DFT results

[MS2] 1T-PtSe2 [#164], biaxial ε∥ = -2%, (0001) plane: density of states within about 0.2 eV of the Fermi level = 0.180 states/eV per atom, mean Fermi velocity = 4.290 10⁵ m/s
[DFT-LDA] AlGaP2 [#115], biaxial ε∥ = -2.4%, (100) plane: hole mass (harmonic mean over directions) = 0.279 m_e
[SCAN] K2NCl [#187] (remark: doubtful: it includes the strain energy of another functional's geometry): energy of formation = -1.0 eV/atom
[rigid-ion Morse (force field)] rhombohedral TiBaO3, pressure: 5 GPa (remark: doubtful): volume = 12 Å³/atom; vs measured: TiBaO3 (R3m) at ambient pressure: volume = 12.84 Å³/atom (diffraction)
[DFT-LDA] Hf2PtSe4Te2 [P3m1]: calculated band gap = 0.0 eV
[r2SCAN+D3(BJ)] In4S3Se3 [P2/m]: energy of formation = -0.7 eV/atom
[SCAN] ZnCdMg6Se8 [#12] (remark: doubtful: it includes the strain energy of another functional's geometry): energy of formation = -1.2 eV/atom
[PET-OMat-S+D3(BJ) (machine-learned potential)] Mo2W2S7Se [#8]: lowest optical phonon at the zone centre (negative if imaginary) = 24.57 cm⁻¹
[vdW-DF-cx] Y2Bi2AsCl [P3m1] (remark: doubtful: it includes the strain energy of another functional's geometry): energy of formation = -0.8 eV/atom
[DFT-LDA] In [#225]: density of states within about 0.2 eV of the Fermi level = 0.453 states/eV per atom
[AM05] ZnCuO2 [#26]: net moment = 0.2 μB/atom
[r2SCAN+rVV10] Ti2HfSr3O9 [#123] (remark: doubtful): hole mass (harmonic mean over directions) = 1.267 m_e
[PET-OMat-S (machine-learned potential)] In6Se7 [#11], uniaxial ε_[010] = +1.6%, ε⊥ = 0: energy relative to the unstrained cell = 1.347 meV/atom, uniaxial stress, positive in tension = 0.976 GPa
[PET-MAD-S 1.6 (machine-learned potential)] Sn4Ge3C [#215]: energy of formation = 0.3 eV/atom
[GGA-PBEsol] ZnLiNaO2 [#107], pressure: 7.5 GPa: volume = 11 Å³/atom
[GGA-PBEsol] NbTaLiNaO6 [#146] (remark: doubtful): mean electron mass = 2.22 m_e